{"compound": "Cd2HgTe3 (cadmium mercury telluride)", "space_group": "Imm2, No. 44", "method": "WC", "elastic Debye temperature θD [K]": 141.2}
{"compound": "In2GaPAs2", "space_group": "P3m1", "method": "HSE06+D3(BJ)", "calculated Eg^dir [eV]": 0.268}
{"compound": "WSTe", "system": "freestanding sheet, biaxially strained in plane by +1%", "method": "DFT (PBE)", "lowest zone-center optical phonon frequency (negative if imaginary) [cm⁻¹]": 148.9}
{"compound": "ThGeSe", "space_group": "I4/mmm, No. 139", "system": "uniaxial strain ε = +2.4% along [100]", "method": "PET-OMat-S (machine-learned potential)", "elastic strain energy [meV per atom]": 5.770, "uniaxial stress (tension positive) [GPa]": 3.123}
{"compound": "ZrTiO4 (zirconium titanate)", "space_group": "I-4m2, No. 119", "system": "biaxially strained by +3% in the (001) plane", "experiment": "unstrained ZrTiO4 (alloy, Pbcn): band gap = 3.65 eV (diffuse reflectance at room temperature)", "method": "AM05", "calculated Eg^dir [eV]": 2.410}
{"compound": "Hf3TiO8", "space_group": "C222", "method": "hybrid DFT (HSE06)", "calculated Eg^dir [eV]": 4.703}
{"compound": "Zr-Mo-Ga-Sn compound Zr3Mo3GaSn", "space_group": "R3, No. 146", "system": "uniaxial strain ε = +2.25% along [1-100]", "method": "DFT (PBEsol)", "lattice parameter c [Å]": 8.971, "calculated density [g/cm3]": 8.615, "mean nearest-neighbour (NN) spacing [Å]": 2.643, "min. Sn–1NN distance [Å]": 2.859, "largest Sn–ligand distance in the first coordination shell [Å]": 3.016, "strain averaged over the two transverse directions [%]": -0.754}
{"compound": "PtMoSeTe3", "system": "freestanding sheet", "method": "DFT (PBEsol)", "remark": "doubtful", "work function Φ [eV]": 4.3}